Calculated properties

Formula; Space group; Theory; Cell volume per atom [Å³/atom]; experiment
SiO2; P6222; r2SCAN meta-GGA; 13.6; volume 13.23 Å³/atom (diffraction)